Crystal	Symmetry	Case	experimental value	Method	Volume [Å³ per atom]
wurtzite zinc(II) sulfide	P63mc, #186	-1% biaxial strain in the (10-10) plane	unstrained ZnS (P63mc): volume 19.81 Å³/atom (diffraction)	PBEsol+D3	19
Au3 Hf2 Mg1	P4/mmm, #123	at 2.5 GPa	-	HSE06	19